DFT results

Compound & Space group & Case & Functional & Remark & Result & lab value \\
\hline
rhombohedral Cu$_{3}$TeS$_{3}$Cl & R3m, No. 160 & -2.4% biaxial strain in the (10-10) plane, other dimensions held & DFT-PBE & doubtful & mean clamped-ion dielectric constant 10.26; orientationally averaged refractive index in the long-wavelength limit 3.203 & - \\
TiGe2 & Immm & - & PET-OMat-S (machine-learned potential) & - & V/N 16.3 Å³ per atom & TiGe2 (Fddd): volume 15.97 Å³/atom (diffraction) \\
B2 RuZr & - & at 4 GPa & DFT-PBE & - & electronic density of states near the Fermi level (within about 0.2 eV) 0.296 states/eV per atom & - \\
PdTl2Si2 & P-3m1 & - & DFT-PBE & doubtful: it includes the strain energy of another functional's geometry & formation energy from the elements 0.23 eV atom⁻¹ & - \\
hexagonal ordered InGa$_{0.5}$Al$_{0.5}$S$_{3}$ & P$\bar{6}$m2, No. 187 & - & DFT-r2SCAN & - & V/N 20.9 Å³ per atom & - \\
orthorhombic Fe-Co-Pt-Ni compound Fe$_{2}$CoPt$_{3}$Ni$_{2}$ & Pmm2, No. 25 & +0.5% biaxial strain in the (001) plane & MACE-MPA-0 (machine-learned potential) & - & strain-induced change in total energy 0.591 meV per atom; average of the two in-plane principal stresses (tension taken as positive) 1.419 GPa & - \\
cubic europium indium oxide (Eu$_{3}$InO) & Pm$\bar{3}$m, No. 221 & - & DFT-PBE & doubtful & electronic density of states near the Fermi level (within about 0.2 eV) 2.066 states/eV per atom; spin polarization near E$_{F}$ 57.13 % & - \\
w-BN & P63mc & +1.2% uniaxial strain along [1-100] & DFT-PBE & - & effective mass of electrons 0.42 m0 & - \\